| formula | symmetry | system | experimental value | functional | remark | V/N [Å3/atom] |
|---|---|---|---|---|---|---|
| ZrIrSi | Pnma, no. 62 | - | - | PBEsol | - | 15.8 |
| YScAuAg | F-43m, no. 216 | - | - | PBEsol | - | 20.9 |
| InGa3Al2P6 | C222, no. 21 | - | - | PBEsol | - | 21.0 |
| V5In | Cmmm, no. 65 | - | - | MACE-MPA-0 (machine-learned potential) | - | 14.8 |
| Ge3Sn3S2Se4 | P-3m1 | - | - | PBEsol | - | 22.9 |
| LiSrP | Cmcm | - | - | LDA | - | 20.9 |
| Ag5AuCu2 | I4/mmm | - | - | EAM (force field) | - | 15.9 |
| Ge6SiO8 | F-43m, no. 216 | - | - | HSE06 | - | 16.2 |
| Ca2HgF6 | Immm, no. 71 | - | - | PET-MAD-S 1.6 (machine-learned potential) | - | 13.8 |
| SrLaCo | Cmcm, no. 63 | - | - | PBEsol | - | 30.6 |
| CuBC4N4 | P-43m | -4.5% uniaxial strain along [001] | - | PBEsol | - | 15.4 |
| Ag2Fe2TeS3 | C2, no. 5 | - | - | MACE-MPA-0 (machine-learned potential) | not the ground state | 21.7 |
| zirconium digermanide | Cmcm, no. 63 | - | volume 17.78 Å³/atom (diffraction) | SOGGA | - | 17.5 |
| LiLuC2O6 | R-3 | +2.4% uniaxial strain along [0001] | - | r2SCAN | - | 10.6 |
| TaNb2Ge6 | C222, no. 21 | - | - | PET-OMat-S (machine-learned potential) | - | 16.5 |
| RhIn2 | Fm-3m, no. 225 | - | - | LDA | - | 20.1 |
| rutile-type iridium oxide | - | - | volume 10.68 Å³/atom (diffraction) | r2SCAN | - | 10.6 |
| HgZn3Se4 | P-43m | - | - | PBEsol | - | 23.8 |
| D019 YMg3 | P63/mmc | - | - | r2SCAN | - | 25.0 |
| titanium orthosilicate | Cmmm, no. 65 | at 15 GPa | - | r2SCAN | - | 8.6 |
| Ti3Mo2Ni | P4/mmm, no. 123 | - | - | PET-OMat-S (machine-learned potential) | - | 15.1 |
| Ba2CaSnSe3S | Pm, no. 6 | - | - | PET-MAD-S 1.6 (machine-learned potential) | - | 30.7 |
| tetragonal tungsten trioxide | P4/ncc, no. 130 | +3% uniaxial strain along [110] | unstrained WO3 (P4/ncc): volume 13.74 Å³/atom (diffraction) | PET-OMAD-S (machine-learned potential) | - | 14.1 |
| MgCdO2 | R-3m, no. 166 | - | - | r2SCAN | - | 11.2 |
| Rb2NaAsF6 | Fm-3m | - | - | PET-MAD-S 1.6 (machine-learned potential) | - | 16.0 |
| half-Heusler TaPtGa | - | - | - | LDA | - | 17.5 |
| RhCu5 | Cmmm | - | - | PBEsol | - | 11.8 |
| Sr2Ir | Fm-3m | - | - | r2SCAN | - | 31.4 |
| NbCo2Ga | I4/mmm, no. 139 | - | NbCo2Ga (Fm-3m): volume 13.17 Å³/atom (diffraction) | HSE06 | - | 13.2 |
| Cs3PS3 | R3m, no. 160 | - | - | AM05 | - | 36.7 |
| zinc metasilicate ilmenite | - | - | ZnSiO3 (C2/c): volume 11.05 Å³/atom (diffraction) | rigid-ion Morse (force field) | - | 9.1 |
| hexagonal C40 titanium disilicide | - | - | TiSi2 (Fddd): volume 14.14 Å³/atom (diffraction) | r2SCAN | - | 14.0 |